TaNbC (P2/m), neutral C interstitial, 24-atom cell | GGA-PBE | maximum host-atom displacement: 0.123 angstrom
(11-20) Mg5S3Se2 surface (R3m), 6.2 Å film | GGA-PBE | ionization energy: 6.0 eV
IrNi3GeSi3 (Pm), antimony-for-silicon substitution (next to 2 Ge, 1 Ir and 5 Ni), 8.33% Sb | GGA-PBEsol | DOS near E_F (about ±0.4 eV): 0.299 states/eV per atom
HfPtS2Se2 (Pm) | HSE03 | calculated largest gap near E_F: 1.121 eV | calculated occupied-unoccupied gap: 1.121 eV
(010) CoPtNiAl3 surface (Amm2), 6.2 Å film | GGA-PBEsol | surface energy per unit area: 1.7 J/m^2
CdHgSSe (R3m) | GGA-PBE (remark: doubtful: it includes the strain energy of another functional's geometry) | formation enthalpy: -0.4 eV per atom
BiSbSe2Te (Cm) | PBE+D3 | calculated energy band gap: 0.4 eV [lab value: BiSbSe2Te (tetradymite solid solution, R-3m): band gap 0.3 eV (77 K, scanning tunneling spectroscopy)]
CaCdSn4Cu2O8 (I4mm) | SevenNet-l3i5 (machine-learned potential) (remark: doubtful: it includes the strain energy of another functional's geometry) | formation enthalpy: -1.2 eV per atom
Al2SeS (P63mc), freestanding sheet, 1 layer | HSE06@PBE | calculated min. direct gap: 3.478 eV
ThAl3 (P63/mmc) | MACE-MPA-0 (machine-learned potential) | G_VRH: 42.35 GPa | polycrystalline Young's modulus (Hill): 111.1 GPa | elastic tensor component C11: 135.5 GPa | elastic tensor component C12: 75.74 GPa | elastic tensor component C13: 75.40 GPa | elastic tensor component C33: 163.9 GPa
Hg2In3GaSe8 (C2) | GGA-PBE (remark: doubtful: it includes the strain energy of another functional's geometry) | formation enthalpy: -0.5 eV per atom
(11-20) GeC surface (R-3m), 4.9 Å film | CHGNet 0.3.0 (machine-learned potential) | surface energy per unit area: 0.4 J/m^2
YCo5 (P6/mmm) | revPBE | DOS near E_F (about ±0.4 eV): 1.382 states/eV per atom | electron spin polarization in an energy window around E_F: -69.22 % | largest atomic spin magnetic moment: 1.550 μ_B [lab value: ordered moment 1.48 μB (for Co, 290 K, neutron powder diffraction)]
(10-10) Ta2WN3 surface (P-62m), 17.9 Å film | GGA-PBEsol | vacuum work function: 4.7 eV
RuNi (R-3m), (11-20) surface, 7.8 Å film | r²SCAN | surface energy per unit area: 2.7 J/m^2
VWGe2Si2 (P4/mmm), (110) surface, 4.6 Å film | r²SCAN | surface energy per unit area: 1.8 J/m^2